First-principles data

## monoclinic AuSi4Sb2 (space group C2/m), -1% biaxial strain in the (001) plane
HISS results
density of states within about 0.2 eV of the Fermi level: 0.209 states/eV per atom
energy relative to the unstrained cell: 2.261 meV/atom
mean in-plane stress, positive in tension: -1.782 GPa

## orthorhombic RuCrP (space group Pnma)
PBEsol+DMFT results
largest lasting moment of a d shell in the paramagnet: 3.177 μB
largest instantaneous moment of a d shell: 3.493 μB

## PbSb2O6-type nickel antimonate, at 4.5 GPa
HSE06 results
theoretical band gap: 3.50 eV
measured: NiSb2O6 (tetragonal trirutile, P42/mnm): band gap 3.2 eV (powder, nanostructure, UV-vis absorption)

## trigonal Bi2BaS6 (space group P-31m)
PBEsol results
theoretical band gap: 0.00 eV

## triclinic C6H9N5Pd (space group P-1), at 2 GPa
r2SCAN+D3(BJ) results
remark: doubtful: the k-points may have missed a band edge, or a crossing of bands
mean electron mass: 5.01 m_e

## tetragonal Al2Au2Ba (space group P4/nmm), at 0.5 GPa
PET-MAD-S 1.6 (machine-learned potential) results
volume: 22.5 Å³/atom

## hexagonal Pb3Ti5 (space group P63/mcm), +1.2% uniaxial strain along [0001]
r²SCAN results
lattice constant a: 8.157 Å
lattice constant c: 5.594 Å
density: 8.871 g/cm³
mean distance to the nearest neighbour: 2.786 Å
shortest distance from Pb to its first shell of neighbours: 2.782 Å
longest distance from Pb to its first shell of neighbours: 3.326 Å

## monoclinic C5H6O2 (space group P21/c), at 4.5 GPa
rVV10 results
lowest optical phonon at the zone centre (negative if imaginary): 65.90 cm⁻¹

## W4Ir3RhCo2 (space group C2)
PBEsol results
volume: 13.9 Å³/atom

## InBi (space group P21/m)
r²SCAN results
density: 8.899 g/cm³
mean distance to the nearest neighbour: 3.080 Å
lattice constant a: 7.181 Å
lattice constant b: 5.558 Å
lattice constant c: 9.318 Å
β of the conventional cell: 102.9 °

## hexagonal CoNi3 (space group P63/mmc), +2.4% biaxial strain in the (0001) plane, other dimensions held
PBEsol+DMFT results
largest lasting moment of a d shell in the paramagnet: 1.329 μB
largest instantaneous moment of a d shell: 1.776 μB
mass enhancement of the quasiparticles: 2.686

## cubic krypton (space group Im-3m)
LDA results
theoretical band gap: 6.81 eV
measured: Kr (solid, Fm-3m): band gap 11.7 eV

## rhombohedral B7N5P2 (space group R3m), +0.75% biaxial strain in the (11-20) plane
PBEsol results
density of states within about 0.4 eV of the Fermi level: 0.073 states/eV per atom
energy relative to the unstrained cell: 1.780 meV/atom
mean in-plane stress, positive in tension: 5.338 GPa

## CsCl-type cesium bromide, -2.4% biaxial strain in the (110) plane
LDA results
mean electron mass: 0.50 m_e

## monoclinic MoTiZr2N4 (space group P2/m), +1.5% biaxial strain in the (100) plane
r²SCAN results
longest distance from Ti to its first shell of neighbours: 2.186 Å
strain normal to the (100) plane: -1.248 %

## orthorhombic Pt5Mo3 (space group Pbam)
r2SCAN+D3(BJ) results
density of states within about 0.4 eV of the Fermi level: 0.964 states/eV per atom
energy relative to the P4/mmm structure: 102.9 meV/atom

## monoclinic AlIn7N8 (space group Cm), at 8 GPa
r²SCAN results
hole mass (harmonic mean over directions): 0.218 m_e

## tetragonal Sn2Rh (space group I4/mcm), -2% biaxial strain in the (110) plane
optB86b-vdW results
density of states within about 0.2 eV of the Fermi level: 0.385 states/eV per atom

## tetragonal Pb2In6Ba (space group P4/mmm)
PBEsol results
lowest optical phonon at the zone centre (negative if imaginary): 13.31 cm⁻¹

## Hf3Zr2VN6 (space group P3m1), +2% biaxial strain in the (0001) plane
HSE06 results
theoretical band gap: 0.00 eV

## orthorhombic ReNb3S6Se2 (space group Imm2)
rVV10 results
density of states within about 0.4 eV of the Fermi level: 0.413 states/eV per atom

## gamma-tellurium dioxide, +2% uniaxial strain along [001]
HSE06 results
theoretical smallest direct gap: 4.633 eV
median energy of the optical transitions: 8.257 eV
energy relative to the unstrained cell: 0.327 meV/atom
uniaxial stress, positive in tension: 0.328 GPa
measured: unstrained TeO2 (alpha-TeO2 (paratellurite), P41212): smallest direct gap 3.79 eV (powder, diffuse reflectance spectroscopy)

## monoclinic MgCa5 (space group C2/m)
r²SCAN results
volume: 39.3 Å³/atom

## monoclinic Cd2PbRb2Se4 (space group C2/m), at 2 GPa
PBEsol results
median energy of the optical transitions: 4.303 eV